Crystal, Space group, Case, lab value, Theory, Result
InGa12AlN14, R3, -, -, "AMSET (r2SCAN's bands fitted to HSE06's, with spin-orbit coupling)", conductivity with 10¹⁹ holes per cm³ at 300 K by AMSET 57 S/cm; mobility with 10¹⁹ holes per cm³ at 300 K by AMSET 35 cm²/(V s)
Cu6SnTa6SiO22, R-3, -, -, r2SCAN+U, bulk modulus 221 GPa
BaThTe3, Pnma, -, -, r2SCANh, calculated band gap 1.47 eV
orthorhombic CuGeO3, Pmma, -, volume 11.95 Å³/atom (diffraction), r2SCAN+U, volume 12.1 Å³/atom
Rb2Co2PtTe6, P-31m, "(0001) surface plane, nonmagnetic calculation", -, r2SCAN, surface energy 0.24 J/m2
Fe3Te, P4/nmm, -, -, r2SCAN, calculated band gap 0.00 eV
Ru2ZrSi, Fm-3m, temperature: 300, -, Boltzmann equation in r2SCAN, "mean lattice thermal conductivity in r2SCAN at 300 K 16.2 W/(m K); lattice thermal conductivity in its worst direction at 300 K by the Boltzmann equation in r2SCAN 16.15 W/(m K); ratio of the best direction's lattice thermal conductivity to the worst's at 300 K by the Boltzmann equation in r2SCAN 1.00; mean width of the phonons, as a share of their frequency, at 300 K by the Boltzmann equation in r2SCAN 0.59 %; share of the lattice thermal conductivity that is tunnelling between modes at 300 K by the Boltzmann equation in r2SCAN 1.20 %"
LaTcO5, I4_1/amd, -, -, r2SCAN, density 4.19 g/cm³; energy above competing phases 18 meV/atom; cohesive energy 5.79 eV/atom
Y2W3O12, Pba2, -, -, DD-r2SCANH with spin-orbit coupling, excess of the least direct gap over the band gap by DD-r2SCANH 0.02 eV
MnGeO4, Cmmm, (110) surface plane, -, r2SCAN+U, surface energy 1.33 J/m2
Hg3IrO6, R-3, (3-2-12) surface, -, r2SCAN, work function 5.97 eV
Y4RuGe8, P-1, -, -, "r2SCAN, from the Fermi surface", mean plasma frequency 2.09 eV
BaSrAuAs, F-43m, -, -, r2SCAN+rVV10, magnetic moment 0.00 μB/atom
Ba7O6, P-3m1, -, -, r2SCAN+rVV10, shear modulus 13 GPa; Young's modulus 36 GPa
SrCdO2, I41/amd, -, -, r2SCAN, volume 15.0 Å³/atom
SnGeSeS, Pmc2_1, -, -, HSE06, calculated least direct gap 1.21 eV